We ran PBEsol on ScInN₂ (#166) ((0001) biaxial strain, ε = -0.8%) and found that its static dielectric constant is 40. As measured, NiPS3 (C2/m) has an ordered moment of 1.05 μB (monoclinic layered honeycomb, for Ni, quoted from earlier experiment). When NiPS3 (C2/m) is calculated with SCAN, the highest spin magnetic moment among all atomic sites is 1.374 μB. When BaSrFeBiO₆ (#216) is calculated with optB86b-vdW (remark: not the ground state), the net magnetic moment μ is 0.3 μB per atom. We ran PBE on TaMo2C3 (P-6m2) (+1.6% uniaxial strain along [0001]) and found that its mean lateral strain ε_lat is -0.310 %. We ran r2SCAN+rVV10 on GeSb₂Se₄ (#160) (remark: doubtful: it includes the strain energy of another functional's geometry) and found that its formation energy is -0.2 eV/atom. Measurements on unstrained BaZrO3 (cubic, Pm-3m) find a density of 6.26 g/cm³ (theoretical (X-ray) density). We ran LDA on cubic BaZrO3 (Pm-3m) (+1.5% biaxial strain in the (001) plane) and found that its density is 6.233 g/cc, its mean nearest-neighbor separation is 2.262 Å, its shortest Zr–X distance (X in the first shell) is 2.065 Å, its longest Zr–neighbour distance in the first coordination sphere is 2.112 Å and its perpendicular strain ε_⊥ along the (001) normal is -0.722 %. When wurtzite mercury telluride (#186) is calculated with LDA, the lowest optical phonon frequency at Γ (imaginary shown as negative) is 17.13 cm⁻¹. We ran SevenNet-l3i5 (machine-learned potential) on Sn₂Zn₅S₆Se (#160) (remark: without LO-TO splitting) and found that its highest-frequency Γ mode without LO–TO splitting is 293 cm⁻¹. When α-germanium telluride ((0001) biaxial strain, ε = -1.6%) is calculated with LDA, the lowest optical phonon frequency at Γ (imaginary shown as negative) is 101.0 cm⁻¹. We ran PET-OMat-S (machine-learned potential) on Ca2MnZnO6 (P4/mmm) and found that its modulus of rigidity (Hill average) is 47.21 GPa, its Young's modulus (Voigt–Reuss–Hill average) is 125.4 GPa, its C11 is 247.9 GPa, its C12 is 66.77 GPa, its C13 is 73.23 GPa and its C33 is 180.9 GPa. When Ga₂AlAs₃ (#156) is calculated with GFN1-xTB (tight binding), the modulus of rigidity (Hill average) is 28.22 GPa, the Young's modulus (Voigt–Reuss–Hill average) is 72.74 GPa, the C11 is 98.93 GPa, the C12 is 37.62 GPa, the C13 is 34.33 GPa and the C33 is 106.3 GPa. When Cd₅S₃Se₂ (#160) is calculated with PET-MAD-S 1.6 (machine-learned potential), the formation energy is -0.8 eV/atom. We ran PBEsol on Lu₄As₃P (#221) and found that its average volume per atom is 22 Å^3/atom. In experiments on unstrained LaP (Fm-3m), the volume is 27.18 Å³/atom (diffraction). When rocksalt lanthanum phosphide ((001) biaxial strain, ε = -1.2%) is calculated with r2SCAN, the average volume per atom is 27 Å^3/atom. When W₄Se₅Te₃ (#8) is calculated with PBE+D3(BJ) (remark: doubtful), the electron effective mass m* is 0.43 mₑ. In the lab, unstrained Mn3SnN (T1 tetragonal (c/a > 1)) shows an ordered moment of 3.5 μB (for Mn, Mn(III) site, approximate, preliminary data, neutron diffraction). We ran r2SCAN on Mn₃SnN (#166) ((0001) biaxial strain, ε_∥ = +2.4%, ε_⊥ = 0) and found that its average DOS within approximately ±0.4 eV of the Fermi level is 0.425 states/eV per atom and its highest spin magnetic moment among all atomic sites is 3.070 μB. We ran PBE+D3(BJ) on Ga₄TeSeS₂ (#160) and found that its density is 4.743 g/cc, its mean nearest-neighbor separation is 2.443 Å, its a-axis lattice constant is 3.766 Å, its lattice parameter c is 46.99 Å and its mean distance between the gallium site and the 4 closest atoms is 2.460 Å. When ScAlAs₂ (#123) is calculated with PBEsol (remark: doubtful), the average DOS within approximately ±0.2 eV of the Fermi level is 0.225 states/eV per atom. In the lab, Ta (Im-3m) shows a C44 of 82 GPa (bcc), a Poisson's ratio of 0.342 (fiber), a longitudinal speed of sound of 4159 m/s (293 K), a transverse speed of sound of 2036 m/s (293 K) and a Debye temperature of 246 K. We ran r2SCAN on tantalum (#229) and found that its C44 is 77.11 GPa, its Voigt-Reuss-Hill Poisson ratio ν_VRH is 0.351, its polycrystalline P-wave velocity is 4.182 km s⁻¹, its shear sound speed (polycrystalline) is 2.006 km s⁻¹ and its elastic Debye temperature θ_D is 255.5 K. When Ru₂Pd₂Si₃Ge (#6) is calculated with PET-OMat-S (machine-learned potential), the bulk modulus K is 176 GPa. When B27 titanium monosilicide ((001) biaxial strain, ε = +3.6%) is calculated with PET-OMat-S (machine-learned potential), the E_strain is 34.29 meV atom⁻¹ and the average of the two in-plane principal stresses (tension taken as positive) is 9.471 GPa. We ran PET-OMat-S (machine-learned potential) on NaZn₂In₂ (#139) and found that its formation energy is 0.0 eV/atom. When MoRu₂Al (#225) is calculated with PBE, the C44 is 109.5 GPa, the Voigt-Reuss-Hill Poisson ratio ν_VRH is 0.342, the polycrystalline P-wave velocity is 6.145 km s⁻¹, the shear sound speed (polycrystalline) is 3.009 km s⁻¹ and the elastic Debye temperature θ_D is 414.6 K. We ran GFN1-xTB (tight binding) on B₂NP (#160) ((0001) biaxial strain, ε = -1.6%) and found that its calculated band-gap energy is 1.6 eV.